Calculated properties

Task: estimate the DFT (PBEsol) result for rhombohedral NiFe (space group No. 166).
Answer: lattice parameter a 2.477 Å, c-axis lattice parameter 12.24 Å, theoretical density 8.771 g/cc, mean nearest-neighbour distance 2.477 Å, min. Ni–1NN distance 2.477 Å and distance from Ni to its farthest first-shell neighbor 2.491 Å
Experiment gives NiFe (tetrataenite, P4/mmm) a density of 8.28 g/cm³.

Q: What does rev-vdW-DF2 give for WAsI (space group Pm) (-3% biaxial strain in the (001) plane)?
A: The electronic DOS in a window of about ±0.4 eV centered on the Fermi energy is 0.512 states/eV per atom, the strain energy is 21.31 meV per atom and the mean in-plane stress (negative in compression) is -5.234 GPa.

Q: What does DFT-LDA give for tetragonal Pt2Si?
A: The electronic DOS in a window of about ±0.2 eV centered on the Fermi energy is 0.243 states/eV per atom and the mean carrier speed at the Fermi energy is 10.66 10⁵ m/s.

Task: estimate the PET-OMat-S (machine-learned potential) result for orthorhombic FeCoMnNi (space group No. 47).
Answer: bulk modulus B 115 GPa

Q: What does DFT (PBEsol) give for brookite TiO2 (+1.6% biaxial strain parallel to (010))?
A: The lattice parameter a is 5.208 Å, the b-axis length is 9.009 Å, the c-axis lattice parameter is 5.531 Å, the theoretical density is 4.089 g/cc, the mean nearest-neighbour distance is 1.884 Å and the min. O–1NN distance is 1.865 Å.
Measurements on TiO2 (oP24, Pbca) find a = 9.19 Å (on the paper's own axes). Measurements on unstrained TiO2 (brookite, Pbca) find a density of 4.12 g/cm³ (X-ray).

Task: estimate the rev-vdW-DF2 result for monoclinic TaMoSe4 (space group No. 10).
Answer: min. Se–1NN distance 2.564 Å and distance from Se to its farthest first-shell neighbor 2.593 Å

Q: What does DFT-LDA give for tetragonal TiVO4 (space group No. 119) (-0.75% biaxial strain parallel to (001))?
A: The electronic DOS in a window of about ±0.2 eV centered on the Fermi energy is 0.515 states/eV per atom, the spin polarization P close to the Fermi level is 81.92 %, the maximum site-projected spin moment is 0.762 μB, the strain energy is 1.263 meV per atom and the mean in-plane stress (negative in compression) is -2.313 GPa.

Q: What does r2SCAN meta-GGA give for orthorhombic Sc2YN3 (space group No. 71) (remark: doubtful)?
A: The conduction-band effective mass is 0.23 m_e.

Task: estimate the DFT (PBEsol) result for cubic perovskite BaRuO3 (space group Pm-3m) (-1% uniaxial strain along [111]).
Answer: spin polarization P close to the Fermi level 3.31 %, strain energy 0.930 meV per atom and applied uniaxial stress (σ > 0 for tension) -2.396 GPa

Task: estimate the DFT (PBE) result for orthorhombic LuFe2Ga (space group No. 62).
Answer: lattice parameter a 7.125 Å, b-axis length 6.889 Å and c-axis lattice parameter 5.361 Å

Task: estimate the PBEsol+D3(BJ) result for Ga5Al3P4As4 (space group R3m) (+2% biaxial strain in the (10-10) plane).
Answer: hole eff. mass (directional harmonic avg.) 0.187 m_e

Q: What does SevenNet-0 (machine-learned potential) give for cubic CoS2 (space group No. 205)?
A: The V/N is 13.9 A^3/atom.
When it is measured, the volume is 14.16 Å³/atom (295 K, diffraction).